Simulation summary

With optB88-vdW, we obtain for bcc iron an elastic modulus C12 of 148.2 GPa, an elastic modulus C44 of 102.7 GPa, a highest spin magnetic moment among all atomic sites of 2.115 Bohr magnetons, a Voigt-Reuss-Hill Poisson ratio ν_VRH of 0.305, an aggregate compressional wave velocity V_P of 6.109 km/s and a transverse elastic wave velocity in the polycrystal of 3.237 km/s. Experimentally, Fe (Im-3m) has a C12 of 140 GPa (α, 298 K), a C44 of 121.9 GPa (bcc), an ordered moment of 2.175 μB (α, for Fe, 300 K, spin moment), a Poisson's ratio of 0.29 (polycrystal, 295 K), a longitudinal speed of sound of 5957 m/s (293 K) and a transverse speed of sound of 3.23 km/s (293 K, isotropic solid).